First-principles data

DFT (PBE) gives the (001) surface of rock-salt TaC in Fm-3m (9.0 Å film) a vacuum work function of 3.52 eV. In experiments on it, the work function is 4.3 eV ((001) face, experiment quoted from Aizawa).
DFT (PBEsol) gives a neutral O vacancy (site 4 of 5) in TaNbO5 in Pm (28-atom cell) a mean outward displacement of first-shell atoms from the defect site of 0.021 angstrom and a largest displacement of a host atom of 0.200 angstrom.
CHGNet 0.3.0 (machine-learned potential) predicts that Ru2BiMnO6 in R3 (remark: doubtful: it relaxed to a cell whose proportions differ from the given one's by over 8%) has an incompressibility of 131 GPa.
PET-OMat-S (machine-learned potential) predicts that C_P (site 4 of 5) in B6P5As in Cm (on 1 of 15 sublattice sites) has a ΔE_sub of 1.86 eV.
DFT (PBEsol) predicts that the (001) surface of NiCu2 in Immm (11.2 Å film) (remark: doubtful) has a D(E) averaged from about 0.2 eV below to about 0.2 eV above EF of 0.674 states/eV per atom.
SevenNet-0 (machine-learned potential) predicts that Sn2Cu3Ag3 in Pm has a polycrystalline shear modulus in the Voigt-Reuss-Hill approximation of 12.49 GPa, a Young's modulus (Voigt–Reuss–Hill average) of 35.72 GPa and a νH of 0.430.
TPSS predicts that the (110) surface of LiInO2 in I41/amd (9.2 Å film) has an ionisation energy of 5.38 eV.
DFT (PBEsol) predicts that the (110) surface of WGeSi in I4mm (6.9 Å film) has a vacuum work function of 4.40 eV.
DFT (PBE) gives a (100) slab of In4Ba in I4/mmm (9.9 Å slab) a D(E) averaged from about 0.2 eV below to about 0.2 eV above EF of 0.493 states/eV per atom.
DFT (r2SCAN) predicts that O_N (site 4 of 4) in W3Ta3N4 in P4mm (12.5% O-doped) has a length of lattice vector a of 3.034 angstrom, a cell parameter along the c axis of 12.73 angstrom, an average nearest-neighbor distance at the 6-coordinate dopant site of 2.230 angstrom and a ΔV_atom/V_atom of 0.201 %.
DFT (PBEsol) predicts that V_P^{0} (next to 1 Al, 2 Ga and 1 In) in AlGaInP3 in Cm (+1.6% biaxial epitaxial strain on (100) (ordered-phase indexing), 36-atom simulation cell) has a mean outward displacement of first-shell atoms from the defect site of -0.139 angstrom and a largest displacement of a host atom of 0.687 angstrom.
DFT (PBEsol) predicts that a (100) slab of NbTa5 in P2/m (11.4 Å slab) has a vacuum work function of 4.06 eV.